Task: estimate the BEEF-vdW result for the (110) surface of Ga4 La1 Pd1 (space group Cmcm) (d_slab = 12.5 Å).
Answer: calculated band gap 0.00 eV

Q: What does HSE06 give for ordered Ga0.5Al1.5NSb (space group Cmm2)?
A: The calculated band gap is 0.00 eV.

Experiment gives undoped AgAlO2 (3-layer polytype, R-3m) a band gap of 3.2 eV (powder, diffuse reflectance).
Q: What does HSE06 give for Sn substituting for Al in delafossite AgAlO2 (space group R-3m) (1 in 7)?
A: The calculated widest gap near the Fermi level is 2.123 eV and the calculated gap between filled and empty levels is 0.000 eV.

Q: What does rVV10 give for Li2Ba2ZrS5 (space group C2/m)?
A: The calculated band gap is 1.02 eV.

Q: What does PBEsol give for Ag1 Co4 Nb1 Ti2 (space group P2/m)?
A: The volume is 13.0 Å³/atom.

Q: What does HSE06 give for the (010) surface of Ba1 Br2 Hg1 O2 Pb1 (space group Cm) (d_slab = 6.2 Å)?
A: The ionization potential is 6.09 eV.

Q: What does LDA give for the (11-20) surface of vanadium monosulfide (space group P-6m2) (d_slab = 9.3 Å)?
A: The work function is 4.23 eV.

Q: What does HSE06 give for the (110) surface of Co2 Fe3 Pd1 (space group P4/mmm) (d_slab = 7.7 Å)?
A: The density of states within about 0.2 eV of the Fermi level is 0.157 states/eV per atom, the spin polarisation near the Fermi level is 8.99 % and the largest spin moment on one atom is 3.418 μB.